thallium copper niobium selenide (Tl3CuNb2Se12) (space group P21/c) by HSE06+D3 (remark: D3 may have made this false) => mean atomic volume 26.0 Å^3/atom [expt.: volume = 26.09 Å³/atom (175 K, diffraction)]
sodium chloride (NaCl) by PBEsol (remark: of the electrons alone, at long wavelengths) => refractive index (RI) 1.60, Δn 0.000 [expt.: refractive index = 1.544 (halite, cubic, at 589 nm)]